Ge5Si3 (Cm), (001) biaxial strain, ε = +1% | HSE06@PBE | calculated Eg^dir: 0.713 eV
ZnAgLa2Sb4 (P-4m2) | DFT (PBE) | V/N: 26.7 Å3/atom
GeSi2N4 (Cc) | PBEsol+D3(BJ) | electron band mass: 0.60 m0
ZrHfO4 (Cmmm) | WC (remark: doubtful: it includes the strain energy of another functional's geometry) | ΔE relative to Pc: 49.52 meV/atom
Ga2PdSi2 (P-3m1) | PET-OMAD-S (machine-learned potential) | V/N: 17.2 Å3/atom
zinc-blende ZnS (F-43m), +0.8% biaxial strain in the (001) plane | DFT (PBE) | calculated band gap Eg: 2.16 eV; vs measured: unstrained ZnS (zincblende, F-43m): band gap 3.66 eV (300 K)
WNbSSe3 (P3m1) | PBE+D3(BJ) | D(E) averaged from about 0.2 eV below to about 0.2 eV above EF: 0.455 states/eV per atom
K2SeBr6 (Fm-3m) | PBE0@PBE | calculated band gap Eg: 3.10 eV
α-MoHg2O4 | r²SCAN+rVV10 | V/N: 16.1 Å3/atom
ZrPbN2 (P3m1), at 4.5 GPa | PBE+D3(BJ) | a-axis length: 3.474 Å | c-axis lattice parameter: 6.892 Å | calculated density: 7.525 g cm⁻³ | average nearest-neighbor distance: 2.112 Å | minimum distance from Zr to its nearest neighbors: 2.024 Å | maximum distance from Zr to its first-shell neighbors: 2.072 Å
Ag2Lu (I4/mmm) | PET-OMat-S (machine-learned potential) | V/N: 20.5 Å3/atom
AlIn2As3 (P3m1), in the unit cell of In2AlSb3 | PET-OMat-S (machine-learned potential) | c44: 21.51 GPa | νH: 0.016 | polycrystalline longitudinal sound velocity: 3.407 km s⁻¹ | vt (polycrystal): 2.389 km s⁻¹ | θD^el: 237.6 K
NbCu3Se2S2 (Cmm2), (001) biaxial strain, ε = -1% | r2SCAN meta-GGA | V/N: 21.3 Å3/atom
HfVTi2O8 (P2) | DFT (PBEsol) | highest spin magnetic moment among all atomic sites: 0.884 μB
Sb (Pm-3m) | r2SCAN meta-GGA | V/N: 29.2 Å3/atom; vs measured: volume 31.55 Å³/atom (diffraction)
MoWO6 (Amm2), (001) biaxial strain, ε = -1% | CHGNet 0.3.0 (machine-learned potential) | V/N: 14.4 Å3/atom
NiPdGe2 (Pmc21) | DFT-LDA (remark: doubtful: it includes the strain energy of another functional's geometry) | ΔEf: -0.42 eV/atom
TiZrO4 (Cmmm), (100) biaxial strain, ε∥ = +1.6%, ε⊥ = 0 | rigid-ion Morse (force field) (remark: without LO-TO splitting) | highest optical phonon frequency at Γ: 864 cm⁻¹; vs measured: unstrained TiZrO4 (zirconium titanate, Zr/Ti disordered, Pbcn): highest zone-centre phonon 790 cm⁻¹ (powder, Raman spectroscopy)
ZnCdMg2Te4 (P3m1), P3m1 ordering, 10% unlike pairs | DFT-LDA (remark: doubtful: the cell isn't fully relaxed) | V/N: 31.7 Å3/atom
HfSrO3 (R3m) | DFT (PBE) (remark: doubtful) | V/N: 14.1 Å3/atom
VHfN2 (P4/mmm), ε_[100] = -2.4%, uniaxial | MACE-MPA-0 (machine-learned potential) (remark: not the ground state) | V/N: 10.4 Å3/atom
W2TiVO8 (Pmmm) | DFT-LDA (remark: doubtful: the cells may be in different spin or electronic states, so their differences needn't come from the stated change) | D(E) averaged from about 0.4 eV below to about 0.4 eV above EF: 0.598 states/eV per atom
Ni7Co2Fe3 (Amm2), ε = +2% along [001], all other strain components zero | MACE-MPA-0 (machine-learned potential) | strain energy Es: 4.538 meV/atom | uniaxial stress (+ tensile, − compressive): 6.299 GPa
zinc-blende SiGe (F-43m), (001) biaxial strain, ε∥ = -2.25%, ε⊥ = 0 | DFT (PBEsol) (remark: without LO-TO splitting) | highest optical phonon frequency at Γ: 431 cm⁻¹; vs measured: Si0.5Ge0.5 (diamond-type random alloy, Fd-3m): highest zone-centre phonon 490 cm⁻¹ (film, 300 K, Raman scattering)
GeSiO4 (I-4) | r2SCAN meta-GGA (remark: doubtful: it includes the strain energy of another functional's geometry) | ΔEf: -2.37 eV/atom
Ir2BaB2 (I4/mmm) | DFT (PBE) | V/N: 17.9 Å3/atom
La2WO6 (P212121), -1% uniaxial strain along [010] | r2SCAN meta-GGA | maximum distance from La to its first-shell neighbors: 2.684 Å | mean transverse normal strain: 0.309 %
Hg2Cd2S3Se (R3m) | r²SCAN+rVV10 (remark: doubtful: the gap is so narrow that the bands may be inverted) | electron band mass: 0.04 m0
Nb3Ta3Br16 (Cm), (001) biaxial strain, ε∥ = +1%, ε⊥ = 0 | rev-vdW-DF2 | strain energy Es: 2.053 meV/atom | mean in-plane stress σ∥ (positive = tensile): 1.253 GPa
Mo2WVSi8 (I-4m2) | DFT (PBE) | a-axis length: 4.532 Å | c-axis lattice parameter: 15.75 Å | calculated density: 6.688 g cm⁻³ | average nearest-neighbor distance: 2.589 Å
GeSi3O8 (P321) | DFT (PBEsol) | ΔEf: -2.57 eV/atom
SnAgNa2 (P63/mmc) | DFT (PBE) | V/N: 26.6 Å3/atom